Q: What does HSE06 give for SnCaSiO5 (C2/c)?
A: The volume is 12.3 Å³/atom.
As measured, SnCaSiO5 (C2/c) has a volume of 12.13 Å³/atom (300 K, diffraction).

Q: What does revPBE+D3 give for NaBH4 (P42/nmc)?
A: The isotropic shear modulus is 13.5 GPa, the isotropic Young's modulus is 33.8 GPa and the isotropic Poisson's ratio is 0.250.

Q: What does HSE06, corrected for spin-orbit coupling give for thallium mercury sulfide (Tl2Hg3S4) (C2/c)?
A: The computed least direct gap is 2.49 eV.

Q: What does PBEsol give for LiF (Fm-3m)?
A: The volume is 8.1 Å³/atom.
Experiment gives it a volume of 8.17 Å³/atom (diffraction).

Task: estimate the r2SCAN result for C15 V2Hf.
Answer: formation energy 0.03 eV/atom

Task: estimate the RPA result for C15 Rh2Y (r2SCAN-optimized structure).
Answer: formation energy -0.72 eV/atom
When it is measured, the formation enthalpy is -196.2 kJ/mol (powder, direct synthesis calorimetry at 1473 K).

Task: estimate the r2SCAN result for La5Ge3 (P63/mcm).
Answer: cohesive energy 4.73 eV per atom

Task: estimate the rev-vdW-DF2 result for orthorhombic iron disilicide.
Answer: spin moment of Fe 0.00 μB

Task: estimate the PBE+U result for MnNb2O6 (manganese niobate) (Pbcn).
Answer: static dielectric constant 25.8
Measurements on it find a static permittivity of 22.4 (ceramic, microwave frequency).

Q: What does HSEsol give for CoP (cobalt monophosphide) (Pnma)?
A: The lattice constant a is 4.981 Å, the lattice constant b is 3.189 Å and the lattice constant c is 5.446 Å.
In experiments on it, a = 5.6 Å (oP8, on the paper's own axes).

Task: estimate the HSEsol result for tetragonal bismuth oxyiodide (remark: without LO-TO splitting).
Answer: highest zone-center phonon frequency 469 cm-1

Q: What does BLYP give for Ba (Im-3m)?
A: The isotropic shear modulus is 4.71 GPa, the isotropic Young's modulus is 11.9 GPa, the isotropic Poisson's ratio is 0.264, the elastic constant C11 is 10.6 GPa, the elastic constant C12 is 7.3 GPa and the elastic constant C13 is 7.3 GPa.
As measured, it has a shear modulus of 4.9 GPa (bcc), a Young's modulus of 12.65 GPa (polycrystal, 298 K), a Poisson's ratio of 0.28 (bcc, polycrystal, derived from measured elastic moduli), a C11 of 12.6 GPa (single crystal) and a C12 of 8 GPa (single crystal).

Q: What does r2SCAN0 give for NaCl-type ytterbium telluride?
A: The elastic constant C33 is 99.6 GPa, the elastic constant C44 is 21.5 GPa and the elastic constant C66 is 21.5 GPa.

Q: What does AM05 give for L21 InTiPd2?
A: The lattice constant a is 6.355 Å.
In experiments on it, a = 6.365 Å.

Q: What does LDA give for Rb2ZrF6 (rubidium hexafluorozirconate) (P-3m1)?
A: The formation energy is -3.61 eV/atom.

Q: What does r2SCAN give for L12 Pt3Y (Pm-3m)?
A: The lattice constant a is 4.096 Å.
In experiments on it, a = 4.075 Å (ordered Cu3Au type).